* monoclinic In4N2PSb (space group Cm): r2SCAN+rVV10 cell volume per atom 22.4 Å^3/atom
* monoclinic Rb2SnPbAsBi (space group Pm): DFT (PBEsol) cell volume per atom 37.2 Å^3/atom
* monoclinic AlGaS2 (space group Cm): SevenNet-l3i5+D3(BJ) (machine-learned potential) cell volume per atom 21.5 Å^3/atom
* triclinic C16H8N2 (space group P-1), under 2 GPa pressure: rVV10 cell volume per atom 9.1 Å^3/atom [experiment: C16H8N2 (P-1) at ambient pressure: volume 10.38 Å³/atom (103 K, diffraction)]
* tetragonal TiAg (space group I4_1/amd): DFT (PBEsol) cell volume per atom 16.6 Å^3/atom [experiment: TiAg (P4/mmm): volume 17.17 Å³/atom (diffraction)]
* tetragonal USbTe (space group P4/nmm): r2SCAN meta-GGA cell volume per atom 29.3 Å^3/atom [experiment: volume 28.15 Å³/atom (diffraction)]
* orthorhombic Ge2PbC2 (space group Ima2): DFT (PBEsol) cell volume per atom 17.1 Å^3/atom
* cubic MnAgCuAl (space group F-43m), under biaxial strain of -2% in the (001) plane: r2SCAN meta-GGA cell volume per atom 14.7 Å^3/atom
* triclinic In3Ga3NP4As (space group P1), under biaxial strain of +0.75% in the (010) plane: PET-OMAD-S+D3(BJ) (machine-learned potential) cell volume per atom 20.8 Å^3/atom
* orthorhombic InAl4PAs4 (space group Imm2): r2SCAN meta-GGA cell volume per atom 23.4 Å^3/atom
* monoclinic SrP (space group C2/m): r2SCAN meta-GGA cell volume per atom 31.4 Å^3/atom [experiment: SrP (P-62m): volume 28.14 Å³/atom (diffraction)]
* tetragonal CdPd5Zn2 (space group P4_2/mmc): MACE-MPA-0 (machine-learned potential) cell volume per atom 15.6 Å^3/atom